Computed values

* Co4MnVS8 (R3m): PET-OMat-S (machine-learned potential) volume 15.0 Å³ per atom
* indium(III) oxide (C2/m), -3% (001) biaxial strain: MACE-MPA-0 (machine-learned potential) volume 12.3 Å³ per atom [experimental value: unstrained In2O3 (R-3c): volume = 12.61 Å³/atom (diffraction)]
* Y5Pt4 (C2/m): MACE-MPA-0 (machine-learned potential) volume 24.5 Å³ per atom
* In2B3As3Sb2 (Imm2): PBEsol volume 20.6 Å³ per atom
* Pt2AuCu2Pd3 (C2/m), +1.2% uniaxial strain along [010]: EAM (force field) volume 14.2 Å³ per atom
* 3R-tungsten disulphide (R3m): r2SCAN+D3(BJ) volume 18.0 Å³ per atom [experimental value: volume = 17.74 Å³/atom (diffraction)]
* MgHg4Zn2Te7 (Imm2): PBEsol volume 32.4 Å³ per atom
* Y5HfN6 (C2/m), at p = 10 GPa: HSE06 volume 13.2 Å³ per atom
* Cd2SnO4 (Pbam): SevenNet-l3i5 (machine-learned potential) volume 13.3 Å³ per atom [experimental value: volume = 12.51 Å³/atom (diffraction)]
* Mo3Au (Pm-3n): r2SCAN volume 15.9 Å³ per atom
* HgMg2S2Te (P3m1), +0.5% uniaxial strain along [0001]: vdW-DF3-opt1 volume 26.7 Å³ per atom
* LaAu2GaO4 (C2/m): SevenNet-l3i5 (machine-learned potential) volume 16.1 Å³ per atom
* TiIrCu4 (F-43m), +1.2% biaxial strain in the (001) plane: HSE06 volume 12.8 Å³ per atom
* Zr7Mn2 (C2/m): PBEsol volume 19.3 Å³ per atom
* In2Ga2SSe3 (Pm), -2.4% biaxial strain in the (001) plane: HSE06+D3 volume 25.8 Å³ per atom
* HfSeHBr (R3m): r2SCAN+D3(BJ) volume 18.6 Å³ per atom